TiSiC$_{2}$ (#186) by DFT (PBE) → D$_{calc}$ 3.495 g/cm³, average nearest-neighbour interatomic distance 1.943 Å, lattice parameter a 3.197 Å, c 10.73 Å, mean bond length between the Ti site and its 4 nearest neighbours 2.027 Å
Mo$_{2}$SeTe$_{3}$, 2D sheet, +1% uniaxial strain along the shortest lattice vector by hybrid DFT (HSE06) → calculated min. direct gap 1.608 eV
Li16TaNbP8O (R3), +1.5% biaxial strain in the (0001) plane by PET-OMat-S (machine-learned potential) → V/N 16.4 Å³ per atom
NbWCr2N2 (No. 99) by DFT (PBE) (remark: doubtful: the average over energy may be far from the value at the Fermi level itself, and can even change the other way) → electronic DOS in a window of about ±0.2 eV centered on the Fermi energy 0.402 states/eV per atom
MoSTe, 2D sheet, uniaxial strain of +2% parallel to the shortest primitive vector, no Poisson relaxation by DFT (PBE) (remark: doubtful) → ionization potential (IP) 5.77 eV
hafnium diselenide, 2D sheet by DFT (PBEsol) → conduction band minimum below the vacuum level 5.02 eV
zirconium silicon telluride (#129) by DFT (PBEsol) → bulk modulus K 74 GPa; vs observed: bulk modulus 40.9 GPa (single crystal, high-pressure single-crystal X-ray diffraction)
tin dioxide, 2D sheet, uniaxially strained in-plane by +2%, normal to a shortest lattice vector, remaining dimensions unchanged by vdW-DF2 → ionization potential (IP) 8.53 eV